First-principles data

1. YSc2In2N5 (yttrium scandium indium nitride) in #71, (0 1 0) face, 7.0 Å thick: PBEsol electron affinity 3.2 eV
2. Hf3S4Se2, Br substituting for S (site 3 of 4) in a sheet, 1 in 12: PBE (remark: doubtful) net spin moment of the cell 0.285 μB, largest spin moment on one atom 0.019 μB
3. Ge1 Pt6 Si2 in #174: PET-OMat-S (machine-learned potential) volume 15 Å³ per atom
4. Ge2 Lu1 Nb1 O8 in #119: PBE volume 12 Å³ per atom
5. Li3 P1 S2 Se2 in #42: PET-OMat-S+D3(BJ) (machine-learned potential) volume 20 Å³ per atom
6. B20 ReSi, point defect Cd_Re, 1 out of 16: PBEsol density of states within about 0.4 eV of the Fermi level 0.584 states/eV per atom
7. half-Heusler TaFeSb, (1 1 0) face, 6.3 Å thick: PBE (remark: doubtful) calculated band gap 0.0 eV [experiment: bulk TaFeSb (F-43m): band gap 0.53 eV (room-temperature FTIR reflectance)]
8. Te, (0001) thin film, thickness ~14 Å, S replacing the outermost Te atoms: PBEsol work function 5.4 eV
9. Ni3Sn in P63/mmc, (0001) surface, 8.4 Å film: PBEsol surface energy 1.7 J/m²
10. CsPbBr3 in I4/mcm, (100) surface, 11.9 Å film: PET-MAD-S 1.6 (machine-learned potential) surface energy 0.1 J/m²
11. ScNbC2 (scandium niobium carbide) in #166, neutral point defect V_C, -0.5% biaxial strain in the (0001) plane (cubic {111}), 28-atom supercell: PBE mean outward shift of the defect site's first shell of neighbours 0.095 Å, largest shift of a host atom 0.139 Å
12. ordered Mg0.4Cd0.6O in #12, neutral point defect V_Mg, pure-element reservoirs, 30-atom supercell: LDA (remark: doubtful: it includes the strain energy of another functional's geometry) formation energy 7.3 eV
13. NiO (nickel oxide) in #225, point defect In_Ni, 1 out of 16: PBEsol (remark: not the ground state) lattice constant a 4.168 Å, mean distance from the doped site to its 6 nearest neighbours 2.148 Å, change in volume per atom 4.061 %
14. Mo1 S2 Se2 W1 in #6, isolated sheet, 2 monolayers: PET-OMAD-S+D3(BJ) (machine-learned potential) cleavage energy 0.9 J/m²
15. S1 Se1 Sn1 in #74: PET-OMat-S (machine-learned potential) energy of mixing from SnS2 and SnSe2 in the Fd-3m structure 5.455 meV/atom
16. silver subfluoride (Ag2F) in #164, neutral point defect V_F, calculated in a cell of 27 atoms: PBE mean outward shift of the defect site's first shell of neighbours -0.027 Å, largest shift of a host atom 0.061 Å
17. In4Te3 (indium telluride) in #166, neutral point defect V_Te (site 2 of 2), calculated in a cell of 28 atoms: PBEsol density of states within about 0.4 eV of the Fermi level 0.398 states/eV per atom
18. Mo1 S4 Se2 W2, point defect Fe_W (next to 6 S) in a sheet, 25% Fe doping: r2SCAN electron affinity 5.1 eV
19. Cd2MgZnTe4 in P-42m: r2SCAN hole mass (harmonic mean over directions) 0.281 m_e
20. Ni-In compound NiIn2 in #140: PBE lattice constant a 6.469 Å, lattice constant c 5.480 Å, density 8.351 g/cm³, mean distance to the nearest neighbour 2.751 Å, mean distance from Ni to its 10 nearest neighbours 2.753 Å
21. ordered NiP0.5As0.5 in #187, (11-20) face, 7.0 Å thick: LDA work function 5.2 eV
22. EuPd2Si2 in I4/mmm, (100) surface, 4.2 Å film: PBE (remark: doubtful) density of states within about 0.2 eV of the Fermi level 0.998 states/eV per atom, spin polarisation near the Fermi level 24.45 %
23. ordered Mg0.5Zn0.5O in #160: PBEsol calculated widest gap near the Fermi level 1.702 eV, calculated gap between filled and empty levels 1.702 eV [experiment: Mg0.5Zn0.5O (alloy): band gap 4.5 eV (film)]
24. C4 Si3 V1 in #156: PBEsol density of states within about 0.4 eV of the Fermi level 0.265 states/eV per atom, spin polarisation near the Fermi level 5.94 %, largest spin moment on one atom 0.373 μB
25. Ag-Cu compound AgCu in #166: PET-OMAD-S (machine-learned potential) (remark: without LO-TO splitting) highest zone-center phonon frequency 221 cm⁻¹
26. ZrSnS4 (zirconium tin sulfide) in #10: PET-OMat-S+D3(BJ) (machine-learned potential) formation energy -1.0 eV per atom
27. alpha-cristobalite SiO2 in P41212, (100) surface, 5.1 Å film: PBE+D3 calculated band gap 5.6 eV [experiment: bulk SiO2 (amorphous, fused silica): band gap 9.0 eV (298 K)]
28. Mg-Al compound MgAl2 in #63, (1 0 0) face, 6.2 Å thick: PBE (remark: doubtful) density of states within about 0.2 eV of the Fermi level 0.537 states/eV per atom
29. Ru-Co compound Ru3Co in #44, (1 0 0) face, 8.0 Å thick: PBE work function 4.2 eV
30. BaNi2As2 (barium nickel arsenide) in #12, (0 0 1) face, 11.7 Å thick: PBEsol work function 4.2 eV
31. 3R-MoTe2 in R3m, sheet, 1 layer: r2SCAN electron affinity 3.8 eV [experiment: MoTe2 (P63/mmc): electron affinity 4.14 eV (film, 5.6 nm, UPS valence edge combined with the Tauc gap)]
32. Mg-Pb compound MgPb2 in #187: PBE+D3 density of states within about 0.2 eV of the Fermi level 0.467 states/eV per atom